First-principles data

[DFT (PBE)] MgZr2TiBi2 in No. 71, (100) surface, 8.3 Å thick layer: electronic DOS in a window of about ±0.2 eV centered on the Fermi energy = 0.927 states/eV per atom
[DFT (PBEsol)] VTaC2 in No. 166, (11-20) surface, 7.7 Å thick layer: electronic DOS in a window of about ±0.2 eV centered on the Fermi energy = 0.649 states/eV per atom
[DFT (PBEsol)] rock-salt ScP in No. 225, (001) surface, 10.6 Å thick layer: electronic DOS in a window of about ±0.2 eV centered on the Fermi energy = 0.142 states/eV per atom
[DFT (PBEsol)] L10 NiFe: electronic DOS in a window of about ±0.2 eV centered on the Fermi energy = 0.627 states/eV per atom, mean Fermi velocity ⟨vF⟩ = 4.597 10⁵ m/s, spin polarization P close to the Fermi level = -33.63 %, largest local spin magnetic moment μ_spin = 2.560 Bohr magnetons [measured: Fe0.5Ni0.5 (alloy, Fm-3m): ordered moment = 2.54 μB (single crystal, for Fe, 300 K, disordered, neutron scattering)]
[DFT (PBE)] fcc Ca, (110) surface, 5.9 Å thick layer: electronic DOS in a window of about ±0.2 eV centered on the Fermi energy = 1.624 states/eV per atom
[DFT (PBEsol)] TiSi, (010) slab, slab thickness of about 7 Å: electronic DOS in a window of about ±0.2 eV centered on the Fermi energy = 0.686 states/eV per atom
[DFT (PBE)] MnPtSb in No. 216, (110) surface, 4.4 Å thick layer: electronic DOS in a window of about ±0.2 eV centered on the Fermi energy = 0.728 states/eV per atom, spin polarization P close to the Fermi level = 46.43 %, largest local spin magnetic moment μ_spin = 3.985 Bohr magnetons
[DFT (PBE)] HgAg3 in No. 221, (111) surface, 4.7 Å thick layer: electronic DOS in a window of about ±0.2 eV centered on the Fermi energy = 0.395 states/eV per atom
[DFT-LDA] RhAuPb4 in No. 97, (100) surface, 13.9 Å thick layer: electronic DOS in a window of about ±0.2 eV centered on the Fermi energy = 0.513 states/eV per atom
[DFT (PBEsol)] CrSb, (10-10) film, about 10 Å thick, with Ge for the outermost Sb: electronic DOS in a window of about ±0.2 eV centered on the Fermi energy = 0.739 states/eV per atom, spin polarization P close to the Fermi level = -1.61 %, largest local spin magnetic moment μ_spin = 3.455 Bohr magnetons
[DFT (PBE)] WMo2 in Fmmm, (001) surface, 13.4 Å film: electronic DOS in a window of about ±0.2 eV centered on the Fermi energy = 0.774 states/eV per atom
[DFT (PBEsol)] Mn3Sn in No. 194, (0001) surface, 8.6 Å thick layer: electronic DOS in a window of about ±0.2 eV centered on the Fermi energy = 1.117 states/eV per atom, spin polarization P close to the Fermi level = -11.40 %, largest local spin magnetic moment μ_spin = 2.904 Bohr magnetons
[RPBE] VSSe in No. 156: electronic DOS in a window of about ±0.2 eV centered on the Fermi energy = 0.759 states/eV per atom
[DFT-LDA] AgCu2Sn in No. 187, (11-20) surface, 8.1 Å thick layer (remark: doubtful: the cells may differ in a second way, such as a distortion that only some of them made, so their differences needn't come from the stated change): electronic DOS in a window of about ±0.2 eV centered on the Fermi energy = 0.301 states/eV per atom
[r2SCAN meta-GGA] fcc Au: electronic DOS in a window of about ±0.2 eV centered on the Fermi energy = 0.270 states/eV per atom, mean Fermi velocity ⟨vF⟩ = 14.27 10⁵ m/s
[DFT (PBE)] Ti3O2 in R-3c, (10-11) surface, 6.3 Å film: electronic DOS in a window of about ±0.2 eV centered on the Fermi energy = 0.723 states/eV per atom
[PBE+D3(BJ)] VOCl in Pmmn: electronic DOS in a window of about ±0.2 eV centered on the Fermi energy = 0.742 states/eV per atom, spin polarization P close to the Fermi level = 100 %, largest local spin magnetic moment μ_spin = 1.492 Bohr magnetons [measured: ordered moment = 1.3 μB (for V, 2 K, neutron powder diffraction)]
[DFT (PBEsol)] PtPd in No. 12, (100) surface, 9.1 Å thick layer: electronic DOS in a window of about ±0.2 eV centered on the Fermi energy = 2.167 states/eV per atom
[DFT (PBEsol)] alpha-W, (111) surface, 6.4 Å thick layer: electronic DOS in a window of about ±0.2 eV centered on the Fermi energy = 0.934 states/eV per atom
[MS2] GaBi in P4/nmm, (100) surface, 7.0 Å film: electronic DOS in a window of about ±0.2 eV centered on the Fermi energy = 0.551 states/eV per atom
[DFT (PBEsol)] Ag2CuSn in No. 31, (100) surface, 9.2 Å thick layer: electronic DOS in a window of about ±0.2 eV centered on the Fermi energy = 0.248 states/eV per atom
[DFT-LDA] ZrN in No. 194, (10-10) surface, 11.0 Å thick layer: electronic DOS in a window of about ±0.2 eV centered on the Fermi energy = 0.393 states/eV per atom
[DFT (PBE)] Fe in Im-3m, (111) surface, 12.7 Å film: electronic DOS in a window of about ±0.2 eV centered on the Fermi energy = 1.126 states/eV per atom, spin polarization P close to the Fermi level = 30.43 %, largest local spin magnetic moment μ_spin = 2.532 Bohr magnetons
[DFT (PBE)] MnP-type IrSi in No. 62, (100) surface, 16.7 Å thick layer: electronic DOS in a window of about ±0.2 eV centered on the Fermi energy = 0.545 states/eV per atom